Simulation summary

At the DFT (r2SCAN) level, Au₂In₂Sb in P3m1 (at 2 GPa) shows a cell volume per atom of 23.8 Å3/atom.

According to MACE-MPA-0 (machine-learned potential), Ba4O3 in R-3m (at 1 GPa) has a cell volume per atom of 26.7 Å3/atom.

At the PET-OMat-S (machine-learned potential) level, Mo₅Ru₃Ni₂ in Cm (at 10 GPa) shows a cell volume per atom of 13.7 Å3/atom.

According to vdW-DF3-opt1, HfGe in Immm has a cell volume per atom of 18.7 Å3/atom.

At the r²SCAN+rVV10 level, Zr₂Hf₂PtSe₁₀ in P3m1 (+1.5% uniaxial strain along [11-20]) shows a cell volume per atom of 24.9 Å3/atom.

According to DFT (r2SCAN), Ni2Au3CuSn6 in P-31c (at 8 GPa) has a cell volume per atom of 18.6 Å3/atom.

At the DFT-PBEsol level, Hf4GaO8 in F-43m shows a cell volume per atom of 14.8 Å3/atom.

According to DFT-PBEsol, YZr₂Co₃ in P4/mmm has a cell volume per atom of 16.3 Å3/atom.

At the MACE-MPA-0 (machine-learned potential) level, UPtSn in F-43m shows a cell volume per atom of 24.8 Å3/atom. As measured, it has a volume of 24.14 Å³/atom (diffraction).

At the SevenNet-0+D3(BJ) (machine-learned potential) level, Ge₂SnSiO₈ in Imm2 shows a cell volume per atom of 9.8 Å3/atom.

At the r²SCAN+D3(BJ) level, C4H10N4O2 in P-1 (remark: doubtful: the cell isn't fully relaxed) shows a cell volume per atom of 8.1 Å3/atom. Experimentally, it has a volume of 8.77 Å³/atom (295 K, diffraction).

According to DFT (r2SCAN), Cu2ZnSnS4 in Aem2 has a cell volume per atom of 20.0 Å3/atom. As measured, Cu2ZnSnS4 (I-4) has a volume of 20.02 Å³/atom (293 K, diffraction).

According to DFT (r2SCAN), Ni2In-type Mn₂Sn in P6₃/mmc (spins ferromagnetic) has a cell volume per atom of 16.7 Å3/atom. As measured, Mn2Sn (P63/mmc) has a volume of 15.48 Å³/atom (diffraction).

According to DFT (r2SCAN), In3Ag2Co2Sb3 in P3m1 (-1.2% uniaxial strain along [1-100]) has a cell volume per atom of 21.2 Å3/atom.

At the rev-vdW-DF2 level, SeO2 in P42/mbc (at 4.5 GPa) shows a cell volume per atom of 13.1 Å3/atom. As measured, SeO2 (P42/mbc) at ambient pressure has a volume of 14.58 Å³/atom (139 K, diffraction).

According to DFT (r2SCAN), TaNbN₂ in Imm2 (+0.8% biaxial strain in the (001) plane) has a cell volume per atom of 11.0 Å3/atom.

According to DFT (r2SCAN), Au₇Cu₂ in C2/m has a cell volume per atom of 16.3 Å3/atom.

According to CHGNet 0.3.0 (machine-learned potential), Hf3Fe in Cmcm (+2% biaxial strain in the (001) plane) (remark: doubtful: it relaxed to a cell whose proportions differ from the given one's by over 8%) has a cell volume per atom of 19.4 Å3/atom.

According to rev-vdW-DF2, bismuthinite (Bi₂S₃) (at 6 GPa) has a cell volume per atom of 22.4 Å3/atom. Experiment gives Bi2S3 (Pnma) at ambient pressure a volume of 25.11 Å³/atom (diffraction).

At the DFT (r2SCAN) level, Sn₂Ge₂Pb₃ in R3m shows a cell volume per atom of 34.3 Å3/atom.

According to MEAM (force field), Mn₅Ni in Amm2 (+3% uniaxial strain along [010]) has a cell volume per atom of 12.3 Å3/atom.

At the MS-B86bl level, LiNbO3-type ZnGeO₃ (-2.4% biaxial strain in the (11-20) plane) shows a cell volume per atom of 9.5 Å3/atom.

According to PBEsol+D3, SrLa₂PbO₆ in R-3 has a cell volume per atom of 16.5 Å3/atom.

At the rev-vdW-DF2 level, PS₃F in Pc shows a cell volume per atom of 22.6 Å3/atom.